Calculated properties

## ilmenite-type CuVO₃ in R3̄, uniaxially strained by +4.5% along [0001]
r²SCANh results
calculated energy band gap: 1.29 eV

## Ga2Se2Te in I41md, -0.75% biaxial strain in the (001) plane
SOGGA results
mean atomic volume: 27.2 A^3/atom
measured: unstrained Ga2Se2Te (I41md): volume = 28.26 Å³/atom (diffraction)

## CaNbVO6 in Cm, +3% shear strain between [010] and [100]
r²SCAN results
⟨dNN⟩: 1.854 Å
shortest center-to-vertex distance in the Ca coordination polyhedron: 2.315 Å
maximum first-shell bond length around calcium: 2.405 Å

## Cd₃SnS₃Te in Amm2
HSE results
remark: doubtful: it includes the strain energy of another functional's geometry
formation energy from the elements: -0.44 eV atom⁻¹

## Mg₄Zn₃O₇ in R3̄m
LAK results
me*: 0.37 m0

## CuLi8 in I4/mmm
BEEF-vdW results
density of states N(E) averaged over approximately EF ± 0.2 eV: 0.451 states/eV per atom

## C₆H₁₄O₅ in C2, pressure: 3 GPa
rVV10 results
mean atomic volume: 6.9 A^3/atom

## MoO₃ in P6₃
rSCAN results
me*: 1.12 m0

## FeCoAl2 in P4/mmm
EAM (force field) results
mean atomic volume: 13.2 A^3/atom

## TaP in I4₁md, uniaxially strained by -1% along [001]
r²SCAN results
strain energy Es: 1.033 meV per atom
tension-positive uniaxial stress: -2.273 GPa

## ramsdellite TiO₂, uniaxially strained by -1.2% along [001]
HSE results
a: 9.483 Å
b-axis length: 2.956 Å
lattice parameter c: 4.834 Å
theoretical density: 3.914 g/cm^3
⟨dNN⟩: 1.884 Å
shortest center-to-vertex distance in the Ti coordination polyhedron: 1.876 Å
measured: TiO2 (Pnma): a = 9.459, b = 2.958, c = 4.902 Å (diffraction, on the paper's own axes); unstrained TiO2 (TiO2-R (ramsdellite), Pnma): density = 3.87 g/cm³

## Al₇As₄Sb₃ in R3
GGA-PBEsol results
C13: 33.69 GPa
C33: 122.7 GPa
C44: 30.40 GPa
Poisson's ratio (Hill): 0.270
HV (empirical estimate): 5.177 GPa
longitudinal wave speed cL in a polycrystal: 5.222 km/s